Formula  Space group  System  Functional  Remark  Calculated band-gap energy [eV]  experiment
rhombohedral gallium(III) oxide  R3m, rhombohedral  -  HSE06@PBE  -  3.54  Ga2O3 (phase not stated): band gap 4.8 eV (native surface oxide on Ga)
rock-salt silver bromide  -  -  RPBE  -  0.84  band gap 2.81 eV (approximate)
wurtzite magnesium telluride  P6_3mc, hexagonal  +4.5% biaxial strain in the (10-10) plane  GGA-PBE  -  1.84  unstrained MgTe (β, wurtzite, P63mc): band gap 3.49 eV (direct)
tetragonal CeFeRuP2  I-4m2, tetragonal  -  GGA-PBE  -  0.00  -
rhombohedral ordered Sn0.5Si0.5C  R3m, rhombohedral  -  GW (G0W0 from PBEsol)  -  1.61  -
tetragonal SrCaHf2O6  I-42m, tetragonal  -1.2% biaxial strain in the (001) plane  GGA-PBE  -  4.25  -
orthorhombic RbCaBr2I  Pmma, orthorhombic  +1.2% uniaxial strain along [001]  HSE06@PBE  -  4.35  -
HfTi3O8  Immm  +1.5% uniaxial strain along [010]  r²SCAN  -  2.32  -
cubic ZrO2  Fm-3m  -  HSE06@PBE  -  5.43  band gap 5.8 eV (cubic fluorite, indirect)
trigonal YScInN3  P3m1, trigonal  -  GW (G0W0 from PBE)  -  1.99  -
AlGa3N4  Pm  -  HSE06@PBE  -  3.49  Al0.25Ga0.75N (alloy): optical gap 4.2 eV (film, nanostructure, 10 K, approximate absorption edge, waveguide layer in GaN quantum dot heterostructure, photoluminescence excitation)
antimony sulfide  -  freestanding sheet, +1% biaxial strain in its plane  HSE  -  1.10  -
Ge2Sb2Se2Te3  Cm  +1.5% uniaxial strain along [100]  HSE  -  0.22  -
rhombohedral zinc metastannate  R3m, rhombohedral  -1.2% biaxial strain in the (0001) plane  HSE  -  0.98  unstrained ZnSnO3 (R-3): optical gap 3.7 eV (at an unstated temperature, by optical absorption)
Zr3N4  Fd-3m  -  SCAN  -  0.96  Zr3N4 (cubic Th3P4 type, I-43d): band gap 1.6 eV (direct; spectroscopy combined with theory, soft X-ray spectroscopy)
trigonal ordered Sn0.125Ge0.25Si0.625  P3m1, trigonal  at 2 GPa  SCAN  -  0.00  -
stannite-type Cu2CdSnTe4  -  at 1.5 GPa  LDA  -  0.00  -
GaS  P-6m2  -  GW (G0W0 from PBE)  -  2.29  GaS (phase not stated): band gap 2.53 eV (single crystal, 298 K, indirect)
WP  F-43m  -  GGA-PBE  -  0.00  WP (B31, Pnma): band gap 0 eV (a metal, no gap)
CrVCN  P4/mmm  on the lattice of CrTiCN  LDA  -  0.00  -
ε-indium monoselenide  P-6m2, hexagonal  -  HSE06@PBE  -  0.89  band gap 1.31 eV (4 K, near-band-edge photoluminescence peak)
trigonal ordered Ga0.5Al0.5As  P3m1, trigonal  -  WC  -  0.65  -
rhombohedral ordered Sc0.5In0.5N  R-3m, rhombohedral  +1.5% uniaxial strain along [0001]  GGA-PBEsol  -  1.69  -
BiSb3Se3Te3  Cm  -  PBE+D3(BJ)  doubtful: the gap is so narrow that the bands may be crossed or inverted  0.10  -